Calculated properties

Pd0.25Pt0.75Si (No. 62), statistically disordered mixed crystal by DFT (r2SCAN) => volume per atom 15 A^3/atom
Bi2O2Se (No. 15) by r2SCAN+rVV10 => volume per atom 20 A^3/atom; vs lab value: Bi2O2Se (I4/mmm): volume 18.49 Å³/atom (diffraction)
Mn0.75Zn0.25Pd (No. 123), statistically disordered mixed crystal by DFT (r2SCAN) => volume per atom 15 A^3/atom
cubic Mn7SrO12 by DFT (r2SCAN) => volume per atom 10 A^3/atom
Ce2CaBr6 (No. 12) by r2SCAN+rVV10 => volume per atom 33 A^3/atom
Ag1.875Cu1.125PS4 (No. 31), statistically disordered mixed crystal by DFT (r2SCAN) => volume per atom 20 A^3/atom
brownmillerite Co2Sr2O5 (No. 46) by r2SCAN+U => volume per atom 13 A^3/atom; vs lab value: volume 13.36 Å³/atom (diffraction)
Ni0.875Ge0.125O (No. 225), statistically disordered mixed crystal by r2SCAN+U => volume per atom 10 A^3/atom
Ti6C5O (No. 12) by DFT (r2SCAN) => volume per atom 10 A^3/atom
Sn2Bi2Te5 (No. 164) by r2SCAN+rVV10 => volume per atom 34 A^3/atom
IrCa2Ba (No. 63) by r2SCAN+rVV10 => volume per atom 33 A^3/atom
TiNbGaC (No. 194), statistically disordered mixed crystal by DFT (r2SCAN) => volume per atom 14 A^3/atom
Ru2B3 (No. 194) by DFT (r2SCAN) => volume per atom 9 A^3/atom; vs lab value: volume 9.36 Å³/atom (diffraction)
Ca3Ni2O7 (Cmc21) by DFT (r2SCAN) => volume per atom 11 A^3/atom
ZnSnP14 (Pnma) by DFT (r2SCAN) => volume per atom 21 A^3/atom
FeTl2Cl2F2 (No. 12) by r2SCAN+U+rVV10 => volume per atom 22 A^3/atom
In0.233Y0.767Te (No. 225), statistically disordered mixed crystal by r2SCAN+rVV10 => volume per atom 30 A^3/atom
Sc5SiS5 (No. 12) by DFT (r2SCAN) => volume per atom 20 A^3/atom
In2EuP2 (No. 194) by r2SCAN+rVV10 => volume per atom 25 A^3/atom; vs lab value: volume 25.40 Å³/atom (90 K, diffraction)
(Lu0.65In0.35)2Si2O7 (No. 12), statistically disordered mixed crystal by DFT (r2SCAN) => volume per atom 12 A^3/atom
GaAl2Te3 (C2/m) by r2SCAN+rVV10 => volume per atom 31 A^3/atom
Cd0.625Ag0.375S (P63mc), random alloy by r2SCAN+rVV10 => volume per atom 24 A^3/atom
MoVCrO7 (No. 2) by r2SCAN+U => volume per atom 14 A^3/atom; vs lab value: volume 13.93 Å³/atom (293 K, diffraction)
BiMnO3 (Pnma) by DFT (r2SCAN) => volume per atom 12 A^3/atom